Simulation summary

PBE+U run on chromium(III) oxide (space group R-3) finished: computed direct gap E_g^dir = 1.69 eV; vs experiment: Cr2O3 (corundum, R-3c): smallest direct gap = 3.2 eV (film, 300 K, UV-Vis-IR absorption)